Simulation summary

compound & space group & system & method & result & experiment \\
\hline
HfPtSi & No. 62 & ε_biax = +3.6% in the (001) plane & PET-MAD-S 1.6 (machine-learned potential) & atomic volume 16.7 Å³/atom & unstrained HfPtSi (Pnma): volume = 15.91 Å³/atom (diffraction) \\
Hf2CrN3 & No. 12 & Immm configuration & DFT-LDA & electronic DOS in a window of about ±0.4 eV centered on the Fermi energy 0.337 states/eV per atom; spin polarization near the Fermi level -13.97 %; largest local magnetic moment (spin contribution) 2.137 Bohr magnetons & - \\